## monoclinic W2Mo3 in C2/m, monoclinic, (100) surface plane, 19.2-Å-thick slab
PET-OMat-S (machine-learned potential) results
surface formation energy: 2.97 J/m2

## ZrRuP in Pnma, (010) surface, 5.8 Å film
PET-OMat-S (machine-learned potential) results
surface formation energy: 2.18 J/m2

## tetragonal Ag4TiS4 in I-42m, tetragonal
PET-MAD-S 1.6 (machine-learned potential) results
bulk modulus B_0: 45 GPa

## zinc-blende CdS
DFT-PBE results
highest zone-center phonon frequency of the computed cell: 271.3 cm^-1

## monoclinic CdBrCl in Cm, monoclinic
PBEsol+D3(BJ) results
remark: doubtful: it includes the strain energy of another functional's geometry
formation energy per atom: -1.14 eV atom⁻¹

## orthorhombic Y2AlSi2 in Immm, orthorhombic
DFT-PBEsol results
volume: 19.8 Å³/atom
measured: volume = 20.17 Å³/atom (diffraction)

## monoclinic TaNbP2 in Cm, monoclinic, neutral P vacancy defect (Vac_{P}) (site 4 of 6), 36 atoms per supercell
DFT-r2SCAN results
DOS within ~0.4 eV of E_F: 0.280 states/eV per atom

## famatinite-type Cu3SbSe4, S substitutional on Se (S_{Se}), sublattice concentration 1/16
DFT-PBE results
DOS within ~0.4 eV of E_F: 0.443 states/eV per atom

## zinc-blende SiC, In substitutional on Si (In_{Si}), sublattice concentration 1/27
DFT-PBE results
substitutional energy: 4.50 eV

## ZnO, (10-10) surface plane, 11.4-Å-thick slab
PBE0@PBE results
calculated lowest direct bandgap: 3.236 eV
measured: bulk ZnO (P63mc): band gap = 3.4 eV

## ZnTe
PET-MAD-S 1.6+D3(BJ) (machine-learned potential) results
volume: 28.0 Å³/atom
measured: volume = 28.22 Å³/atom (diffraction)

## trigonal InGaSeTe in P3m1, trigonal, 2D form, thickness of 3 layers
SevenNet-0+D3(BJ) (machine-learned potential) results
cleaving energy: 0.46 J/m2

## orthorhombic HfReS2Te2 in Imm2, orthorhombic, (110) surface plane, 5.3-Å-thick slab
DFT-PBE results
CBM depth below vacuum: 4.65 eV

## alpha-Ti in P63/mmc, (0001) surface, 18.6 Å film
DFT-PBE results
average nearest-neighbor distance ⟨d_NN⟩: 2.805 Å
height difference between the highest and lowest nuclei in the film: 16.04 Å
min. internuclear distance: 2.746 Å

## Cu2SO, 2D form
DFT-PBE results
remark: doubtful: it includes the strain energy of another functional's geometry
mixing enthalpy ΔH_mix with respect to CuO and CuS in the same 2D structure: 156.0 meV per atom

## monoclinic Tl3AsSe2S in Cm, monoclinic, (010) surface plane, 14.4-Å-thick slab
HSE06@PBE results
calculated electronic band gap: 1.61 eV

## tetragonal VTaC2 in P4/mmm, tetragonal, (110) surface plane, 8.6-Å-thick slab
DFT-PBE results
surface formation energy: 1.36 J/m2

## chalcopyrite ZnGeP2 in I-42d, (110) surface, 7.8 Å film
DFT (LDA) results
CBM depth below vacuum: 4.79 eV
measured: ZnGeP2 (I-42d): electron affinity = 3.58 eV

## orthorhombic Pt2GeSi in Pmc21, orthorhombic, (010) surface plane, 18.3-Å-thick slab
DFT (LDA) results
vacuum work function: 4.81 eV

## rhombohedral InAl4P2As3 in R3m, rhombohedral, (11-20) surface plane, 8.0-Å-thick slab
DFT-PBE results
ionisation energy: 5.48 eV

## cubic TiCo in Pm-3m, cubic, (110) surface plane, 12.5-Å-thick slab
DFT-PBEsol results
remark: doubtful
DOS within ~0.2 eV of E_F: 0.872 states/eV per atom

## trigonal Ga3Al3P5As in P3m1, trigonal, neutral P vacancy defect (Vac_{P}) (site 3 of 5), 36 atoms per supercell
DFT-PBEsol results
mean radial displacement of the defect's first coordination shell (positive outward): -0.218 Å
largest atomic shift in the host crystal: 0.324 Å

## MgCdZn2O4 in Amm2, (010) surface, 8.0 Å film
revTPSS results
vacuum work function: 4.91 eV

## monoclinic In3GaAs2Sb2 in Pm, monoclinic, Sn substitutional on Sb (Sn_{Sb}) (4-fold site), 12.5% Sn doping
DFT-r2SCAN results
DOS within ~0.4 eV of E_F: 0.356 states/eV per atom